First-principles data

NbSe5(100) slab (space group C2/m) | rev-vdW-DF2 | workfunction 4.98 eV
Ba2MgTeO6 (space group Fm-3m), (111) surface | r²SCAN+rVV10 (remark: may be polar) | surface energy 2.04 J/m2
Co16Ru47Ge (space group Cm) | r2SCAN | shear modulus μ 152 GPa | elastic modulus (E) 388 GPa
Na2Pd3Tl (space group R-3m) | r2SCAN | mass density 8.05 g/cm³ | energy relative to competing phases -49 meV atom⁻¹ | cohesion energy 3.03 eV atom⁻¹ | Fermi-level density of states 0.34 per eV per atom
AgInCr4S8 thiospinel | r²SCAN, with faces that a learned potential relaxed and DFT didn't | energy of formation of a 5 nm nanocrystal based on surface slabs optimised with an ML potential instead of DFT -0.822 eV atom⁻¹
LuPdGa (space group Pnma) | r2SCAN | formation energy -0.92 eV atom⁻¹
CsSbS2(102) slab (space group P21/c) | r2SCAN | surface energy 0.18 J/m2
SrInGeH (space group P3m1), (0001) surface | r²SCAN+rVV10 | surface energy 0.68 J/m2
D019 MoIr3 | r2SCAN | current spin polarisation (positive for majority spin) 0.00 % | smallest principal value of the plasma frequency tensor 5.50 eV | largest principal plasma frequency 5.80 eV | resistivity–mean free path product 9.1 10⁻¹⁶ Ω m² | ρ0λ along the optimal transport axis 8.4 10⁻¹⁶ Ω m² | worst-axis ρλ product 9.6 10⁻¹⁶ Ω m²
yavapaiite-type BaSn(PO4)2 | r2SCAN | mean atomic volume 14.2 A^3/atom [experiment: volume = 14.13 Å³/atom (293 K, diffraction)]
Hg2GeSiP4 (space group I-4) | HSE06 | lowest antisite pair formation energy 0.03 eV
CaB2C2(103) slab (space group I4/mcm) | r²SCAN+rVV10 | surface energy 1.69 J/m2
HgInPSe (space group R3m) | HSE06 with spin-orbit coupling where it matters, averaged at 300 K, over all directions | direction-averaged hole mass from HSE06 0.41 mₑ
WGe2(001) slab (space group I4/mmm), slab: large | r2SCAN | H adsorption energy (r2SCAN) -0.25 eV | N adsorption energy (r2SCAN) -0.82 eV | r²SCAN adsorption energy difference ΔE_H* − ΔE_N* 0.569 eV
TiMoN2 (space group P63/mmc) | r2SCAN | mass density 7.33 g/cm³ | energy relative to competing phases 202 meV atom⁻¹ | cohesion energy 6.01 eV atom⁻¹ | Fermi-level density of states 0.69 per eV per atom
CuCd2InS4 (space group Cm) | HSE06 | mean atomic volume 23.6 A^3/atom
Hf5Ga3 (space group P63/mcm) | r2SCAN | total magnetic moment per atom 0.10 μB/atom
ThBi (space group Fm-3m) | r²SCAN+rVV10 | mean formation energy of a set of vacancies 1.26 eV
NiZnBi(110) slab (space group F-43m), spin polarization neglected | r2SCAN | workfunction 4.43 eV
Cu2CdGeTe2S2 (space group Fmm2) | the study of doping limits (r²SCAN+rVV10, against HSE06's band edges) | VBM-referenced Fermi energy at the hole-doping limit -0.15 eV | n-type doping limit (E_CBM − EF) 0.33 eV | lower of the two doping limits, each measured into the gap from its band edge -0.15 eV
η-AuSn4 (space group Ccce) | r²SCAN+rVV10 | mean atomic volume 25.0 A^3/atom [experiment: AuSn4 (Aea2): volume = 24.84 Å³/atom (diffraction)]
Sc4As3Se (space group Cmmm) | r²SCAN+rVV10 | mass density 4.95 g/cm³ | energy relative to competing phases 1 meV atom⁻¹ | cohesion energy 5.31 eV atom⁻¹ | Fermi-level density of states 0.23 per eV per atom
Ti3N2(11-20) slab (space group R-3c) | r²SCAN+rVV10 | surface energy 2.99 J/m2
Al4GeC4 (space group P63mc) | r2SCAN | incompressibility 173 GPa